First-principles data

BaHgTe2 (R-3m) was studied in PET-MAD-S 1.6 (machine-learned potential), where its volume equals 35.5 Å³ per atom.
Within DFT-PBEsol, CInZr2 MAX phase (-1% (0001) biaxial strain) (remark: doubtful: the average over energy may be far from the value at the Fermi level itself, and can even change the other way) is found to have a density of states within about 0.2 eV of the Fermi level of 0.284 states/eV per atom.
Within HSE06@PBE, AgLiO6Ta2 (R32) (+3% (0001) biaxial strain) is found to have a calculated smallest direct gap of 3.989 eV.
orthorhombic silicon(IV) sulfide (Ibam) was studied in DFT (LDA) (remark: doubtful: it relaxed to a cell whose proportions differ from the given one's by over 8%), where its volume equals 22.3 Å³ per atom. Measurements on SiS2 (Ibam) find a volume of 24.65 Å³/atom (diffraction).
Ge7Si (Cm) (-2% (010) biaxial strain) was studied in PET-OMAD-S (machine-learned potential), where its volume equals 21.8 Å³ per atom.
Within DFT-PBE, Ni3In2Sb2 (Cm) (+3% biaxial strain in the (010) plane, other dimensions held) is found to have a calculated band gap of 0.00 eV.
Within DFT-HSE06, LaLuO6Sc2 (P-3m1) (-0.5% (0001) biaxial strain) is found to have a calculated smallest direct gap of 4.856 eV.
BrFRb2 (P4/mbm) (+1% uniaxial strain parallel to [100]) was studied in WC, where its volume equals 29.7 Å³ per atom.